Calculated properties

LiNbO3-type TiMnO₃ by r²SCAN => length of lattice vector a 5.176 Å, unit-cell edge length c 13.81 Å, mass per unit volume 4.690 g/cm³, average nearest-neighbour interatomic distance 1.916 Å, minimum distance from O to its nearest neighbors 1.871 Å, longest O bond length in the first coordination shell 2.245 Å; vs experiment: a = 5.205, c = 13.7 Å, density = 4.68 g/cm³ (LiNbO3 structure (MnTiO3-II))
monoclinic GaAl₃P₂Sb₂ (space group Cm, no. 8) by PET-OMat-S (machine-learned potential) => average volume per atom 25.2 Å^3/atom
orthorhombic NbCuAl (space group Imma, no. 74) by PBEsol => bulk modulus B 171 GPa
monoclinic Ta₂Te₈ICl (space group C2, no. 5) by LDA => reciprocal of the direction-averaged inverse hole effective mass 0.574 m_0
monoclinic Pb₆SSe₂Te₃ (space group C2/m, no. 12) by r²SCAN => average volume per atom 31.5 Å^3/atom
Co3Cu2Ni (space group C2/m) by EAM (force field) => bulk modulus B 160 GPa
CoPtPd2Si5 (space group P3m1), -3% uniaxial strain along [0001] by HSEsol+SOC => DOS within ~0.2 eV of EF 0.309 states/eV per atom, strain energy Es 5.696 meV/atom, tension-positive uniaxial stress -3.532 GPa
SnV2S5Te (space group P3m1), +1.5% biaxial strain in the (0001) plane, other dimensions held by vdW-DF2 => DOS within ~0.2 eV of EF 0.332 states/eV per atom, electron spin polarization in an energy window around EF 46.36 %, largest local spin magnetic moment μ_spin 1.227 μ_B, strain energy Es 4.467 meV/atom, mean in-plane stress σ∥ (positive = tensile) 2.124 GPa
monoclinic VSeS (space group Pm, no. 6), spins antiparallel between neighbouring (001) planes by r²SCAN+D3(BJ) (remark: doubtful: it includes the strain energy of another functional's geometry) => energy relative to the solution obtained from ferromagnetic initial spins 1.08 meV per V atom
hexagonal Mn₆NiAs₂ (space group P6̄2m, no. 189) by SevenNet-l3i5 (machine-learned potential) => E_f -0.04 eV per atom
orthorhombic Cu₂ZnGeTe₄ (space group Fmm2, no. 42) by HSE06 (remark: doubtful: it includes the strain energy of another functional's geometry) => total-energy difference E − E(ordered I4̄) 3.652 meV/atom
monoclinic NaSnF₂Cl (space group P2₁/m, no. 11) by MS2 (remark: doubtful: it includes the strain energy of another functional's geometry) => E_f -2.06 eV per atom
monoclinic Zr₂Ir₂Al₃Ga (space group Cm, no. 8), +3% (010) biaxial strain by r²SCAN => average volume per atom 17.4 Å^3/atom
tetragonal CaAu₂Sn₇ (space group I4/mmm, no. 139), uniaxially strained by +2.25% along [001] by PBEsol => average volume per atom 25.7 Å^3/atom
IF5 (space group Cmc21), +2% biaxial strain in the (001) plane by r²SCAN+D3(BJ) => average volume per atom 16.1 Å^3/atom; vs experiment: unstrained IF5 (C2/c): volume = 15.91 Å³/atom (diffraction)
KHf2Cl6 (space group P-31m) by PBEsol => E_f -1.63 eV per atom
Mn2CoGe (space group F-43m), at 16 GPa by SevenNet-l3i5 (machine-learned potential) => average volume per atom 10.9 Å^3/atom
trigonal Ta₃Cr₂Mo₄ (space group P3̄m1, no. 164), uniaxially strained by +1.5% along [11̄00] by optPBE-vdW => DOS within ~0.2 eV of EF 0.614 states/eV per atom
tetragonal niobium pentafluoride (space group P4/n, no. 85) by optB88-vdW (remark: doubtful) => reciprocal of the direction-averaged inverse hole effective mass 8.617 m_0
InNiGaF6 (space group P312) by r²SCAN => calculated band-gap energy 2.80 eV
ZrNbGa (space group I4/mmm) by PET-OMAD-S (machine-learned potential) => bulk modulus B 122 GPa
trigonal KTlBiH (space group P3m1, no. 156) by r²SCAN50 (remark: doubtful) => calculated minimum vertical band gap 1.798 eV
Hf3NbO8 (space group Cmmm), +3% uniaxial strain along [010] by PBEsol => DOS within ~0.4 eV of EF 0.405 states/eV per atom, strain energy Es 12.84 meV/atom, tension-positive uniaxial stress 13.20 GPa
monoclinic CoPtNi₂Si₄ (space group Pm, no. 6) by r²SCAN => minimum distance from Co to its nearest neighbors 2.293 Å, longest Co bond length in the first coordination shell 2.783 Å